Calculated properties

compound	symmetry	case	theory	cell volume per atom [Å3/atom]	experimental value
SiO2 (silica)	#180	under biaxial strain of +2% in the (0001) plane	Tersoff (force field)	14.5	unstrained SiO2 (P6222): volume = 13.23 Å³/atom (diffraction)
Ru4Ge3Si	#146	under biaxial strain of -2% in the (0001) plane	DFT-PBE	13.9	-
SrTiO3 (strontium titanate)	#74	-0.5% [100] uniaxial strain	RPBE	12.4	unstrained SrTiO3 (Pm-3m): volume = 11.85 Å³/atom (diffraction)
Pt3PdGe2Si2	#6	under biaxial strain of +1.5% in the (010) plane	DFT-r2SCAN	15.9	-
BaCaSb4 (barium calcium antimonide)	#6	under biaxial strain of +0.8% in the (001) plane	DFT-PBEsol	30.9	-
Bi2Sb (bismuth antimonide)	#12	+1% [001] uniaxial strain	DFT-PBEsol	33.0	-
HfSnS4 (hafnium tin sulfide)	#164	-	r2SCAN+rVV10	22.6	-
tetragonal lead titanate	-	-	DFT-PBE	14.0	volume = 12.62 Å³/atom (298 K, diffraction)
CsCl-type RuSi	Pm-3m	-2% biaxial strain in the (001) plane	PET-OMat-S (machine-learned potential)	12.3	-
Cs4MnAs2Cl12	#166	-	SevenNet-0 (machine-learned potential)	31.7	-
Pd2GeSi	#26	+1% [001] uniaxial strain	MACE-MPA-0 (machine-learned potential)	15.6	-
Mn6AgZnN2 (manganese silver zinc nitride)	#123	+1% [110] uniaxial strain	DFT (LDA)	10.5	-
RbKMnO2 (rubidium potassium manganese oxide)	#15	-	PBE+U	20.7	-
Pt2GaSb	Pmn21	+2.4% biaxial strain in the (001) plane	DFT-PBEsol	18.0	-
In2NP	#156	-	PBE+D4	20.6	-
MgSnN2	P3m1	-	DFT-PBEsol	14.0	-
Pt-Ni-Cu-Al compound Pt2NiCuAl5	#156	-	DFT-PBE	16.7	-
Co-Cu-Sn compound CoCuSn8	#21	-	MACE-MPA-0 (machine-learned potential)	23.5	-
ZnSiN2 (zinc silicon nitride)	#187	-	PBE+D3(BJ)	11.5	-
SrFe2HfO6 (strontium iron hafnium oxide)	#146	under biaxial strain of +1% in the (0001) plane	DFT-PBE	12.2	-
matlockite-type BaFCl	-	pressurized to 0.5 GPa	PET-OMat-S (machine-learned potential)	24.0	BaFCl (P4/nmm) at ambient pressure: volume = 23.25 Å³/atom (diffraction)
PbSi2N4	#6	-	MACE-MPA-0 (machine-learned potential)	12.3	-
BiGaO3 (bismuth gallium oxide)	#12	+1.6% [001] uniaxial strain	PBE+D4	13.7	-
graphite (C)	P63/mmc	-	DFT (LDA)	8.7	volume = 8.82 Å³/atom (diffraction)
Co-Cu compound Co9Cu5	#156	-	PET-OMat-S (machine-learned potential)	11.2	-
HfZrGe2O8	#82	under biaxial strain of -1% in the (001) plane	MACE-MPA-0+D3(BJ) (machine-learned potential)	10.4	-
Li-Ru-Sn compound LiRuSn4	#140	-	DFT-r2SCAN	20.7	volume = 20.43 Å³/atom (diffraction)
AlBNP	#187	-	PET-OMat-S+D3(BJ) (machine-learned potential)	14.1	-
matlockite-type BaFI	P4/nmm	-	DFT-r2SCAN	29.2	volume = 28.74 Å³/atom (diffraction)
purple plague (AuAl2)	Fm-3m	+0.8% uniaxial strain along [001]	PET-OMat-S (machine-learned potential)	18.5	unstrained AuAl2 (Fm-3m): volume = 18.00 Å³/atom (diffraction)
GeSiO4	#69	pressurized to 12 GPa	DFT-r2SCAN	17.6	-
Ti2SSe2Te	#156	-	rVV10	23.6	-